orthorhombic CuGaP₂Cl₄ in Ccce, orthorhombic; r²SCAN+rVV10; V/N: 24 Å3/atom; vs measured: volume 24.62 Å³/atom (100 K, diffraction)
monoclinic MgPd₂ZnGa in P2₁/m, monoclinic; r2SCAN; V/N: 15 Å3/atom
monoclinic KLiYCl₅ in C2/c, monoclinic; r²SCAN+rVV10; V/N: 28 Å3/atom
TaVMo2 in P4/mmm; r2SCAN; V/N: 16 Å3/atom
Ba2CuMnAl2F14 in C2/c; r²SCAN+U; V/N: 13 Å3/atom
orthorhombic TiCuZnIn in Pmmm, orthorhombic; r2SCAN; V/N: 16 Å3/atom
triclinic C₁₂H₁₁N₃OS in P1̄, triclinic; r²SCAN+rVV10; V/N: 9 Å3/atom
cubic BaRhP in P2₁3, cubic; r2SCAN; V/N: 23 Å3/atom
Ag3CrO4Cl in P4/nmm; r2SCAN; V/N: 16 Å3/atom; vs measured: volume 16.10 Å³/atom (293 K, diffraction)
rhombohedral KAgPb₂I₆ in R3, rhombohedral; r²SCAN+rVV10; V/N: 41 Å3/atom
rhombohedral Ba₃UZrS₆ in R3̄c, rhombohedral; r²SCAN+rVV10; V/N: 27 Å3/atom
tetragonal manganese(II,III) oxide in I4₁/a, tetragonal; r²SCAN+U; V/N: 11 Å3/atom; vs measured: Mn3O4 (I41/amd): volume 11.22 Å³/atom (diffraction)
tetragonal La₅Sn₂Sb in I4/mcm, tetragonal; r2SCAN; V/N: 33 Å3/atom
rhombohedral Y₃ZrFe₈ in R3m, rhombohedral; r2SCAN; V/N: 16 Å3/atom
Rb2CrAgH6 in P-3m1; r2SCAN; V/N: 16 Å3/atom
double perovskite Sr₂CaReO₆; r2SCAN; V/N: 14 Å3/atom